First-principles data

formula, symmetry, case, theory, remark, ω_max(Γ) [1/cm], lab value
NiAuSn, "I4/mmm, no. 139", -, PBEsol, without LO-TO splitting, 205, -
NiCuSb2, P-3m1, -2% biaxial strain in the (11-20) plane, r2SCAN, without LO-TO splitting, 253, -
Sc3AuZn3Si2, P-62m, -, PBEsol, without LO-TO splitting, 330, -
ordered LiTaSe₀.₅S₁.₅, "P3m1, no. 156", -, r2SCAN, without LO-TO splitting, 452, -
zinc(II) selenide (ZnSe), -, -, PBEsol, without LO-TO splitting, 210, "highest zone-centre phonon = 205 cm⁻¹ (zinc blende, powder, 300 K, Raman scattering)"
Mn₂OsSi, "F4̄3m, no. 216", -, r2SCAN, "not the ground state; doubtful: the run may have ended in a false, metastable or unconverged electronic or spin state; without LO-TO splitting", 301, -
ZnSnF6, P312, -, r2SCAN, without LO-TO splitting, 603, -
MgCd₅Te₆, "C222, no. 21", -, r2SCAN, without LO-TO splitting, 248, -
TaAu, "P4/nmm, no. 129", -, HSE06, without LO-TO splitting, 184, -
LaTaO4, C2/c, -, r2SCAN, without LO-TO splitting, 803, "LaTaO4 (P21/c): highest zone-centre phonon = 832 cm⁻¹ (polycrystal, 97.5% dense, infrared reflectivity fit)"
CaPbTe₂, "P4/mmm, no. 123", -, PBEsol, without LO-TO splitting, 156, -
Cs₃TaS₄, "I4̄3m, no. 217", with the lattice vectors of Tl₃TaS₄, HSE06, without LO-TO splitting, 440, -